Within vdW-DF-cx, zirconium disilicide (ZrSi2) (Cmcm) is found to have an orientation-averaged shear modulus G of 101 GPa, an isotropic Young's modulus of 241 GPa, an isotropic transverse contraction ratio of 0.198, an elastic stiffness constant C11 of 246 GPa, an elastic stiffness constant C12 of 81.0 GPa and an elastic stiffness constant C13 of 94.4 GPa. As measured, it has a Young's modulus of 270 GPa (orthorhombic) and a Poisson's ratio of 0.22. Within G0W0@r²SCAN, plus r²SCAN's shift by spin-orbit coupling, silver orthoperiodate (Ag5IO6) (R-3c) (on the r2SCAN structure) is found to have a computed direct gap Eg^dir of 1.14 eV. As measured, it has a band gap of 1.4 eV (optical). geikielite (magnesium titanate) was studied in DFT-LDA, where its bulk modulus K equals 187 GPa. When MgTiO3 (R-3) is measured, the bulk modulus is 161 GPa (single crystal, high-pressure single-crystal X-ray diffraction). Cr2O3 (R-3c) was studied in BLYP (remark: the highest polar mode's), where its TO phonon wavenumber at the Brillouin zone centre equals 562 1/cm. copper metaborate (CuB2O4) (I-42d) was studied in PBE0, where its computed direct gap Eg^dir equals 4.58 eV. As measured, it has an optical gap of 4.0 eV (roughly, the edge of charge-transfer absorption, at an unstated temperature). anatase titanium dioxide was studied in AM05, where its computed direct gap Eg^dir equals 2.44 eV. In the lab, TiO2 (I41/amd) shows a smallest direct gap of 3.98 eV (anatase, experiment quoted from earlier work). half-Heusler HfPdSn was studied in vdW-DF-cx, where its E_form equals -0.72 eV per atom. cubic potassium cobalt fluoride was studied in r²SCAN0 (remark: without LO-TO splitting), where its maximum zone-center phonon frequency (no LO-TO splitting) equals 454 1/cm. Experiment gives KCoF3 (Pm-3m) a highest zone-centre phonon of 422.9 cm⁻¹ (infrared reflectivity fit). Cs2CdGe3S8 (P2_12_12_1) was studied in AM05, where its unit-cell parameter a equals 7.499 Å, its unit cell dimension b equals 13.687 Å and its c equals 17.126 Å. When Cs2CdGe3S8 (P212121) is measured, a = 7.419, b = 12.51, c = 17.084 Å (293 K, diffraction, on the paper's own axes). Sr2ZnSn2OS6 (P-42_1m) was studied in vdW-DF-cx, where its unit-cell parameter a equals 9.635 Å and its c equals 6.294 Å. Experimentally, Sr2ZnSn2OS6 (P-421m) has a = 9.664, c = 6.33 Å (tetragonal). Within optB86b-vdW, B2 cesium chloride is found to have an elastic stiffness constant C33 of 38.9 GPa, an elastic stiffness constant C44 of 10.8 GPa and an elastic stiffness constant C66 of 10.8 GPa. Experimentally, CsCl (Pm-3m) has a C44 of 8 GPa (single crystal, 293 K, ultrasonic). Within r²SCAN+D3, B2 zirconium cobalt (Pm-3m) is found to have a unit-cell parameter a of 3.191 Å. Experiment gives it a = 3.196 Å (X-ray diffraction). Within LC-ωPBE, vacancy-ordered double perovskite cesium hexabromostannate (Fm-3m) (on the r2SCAN+rVV10 structure) is found to have a computed band gap Eg of 7.32 eV. thulium phosphate (TmPO4) (I4_1/amd) was studied in PBE+D3 (remark: without LO-TO splitting), where its maximum zone-center phonon frequency (no LO-TO splitting) equals 1037 1/cm. In experiments on TmPO4 (I41/amd), the highest zone-centre phonon is 1065 cm⁻¹ (single crystal, 295 K, polarised Raman scattering). Within r²SCANh, Fe2Ge3 (P-4c2) is found to have a unit-cell parameter a of 5.636 Å and a c of 9.073 Å. In experiments on it, a = 5.585, c = 8.94 Å. corundum-type rhodium(III) oxide was studied in r²SCAN+D3, where its cell volume per atom equals 10.5 Å³ per atom.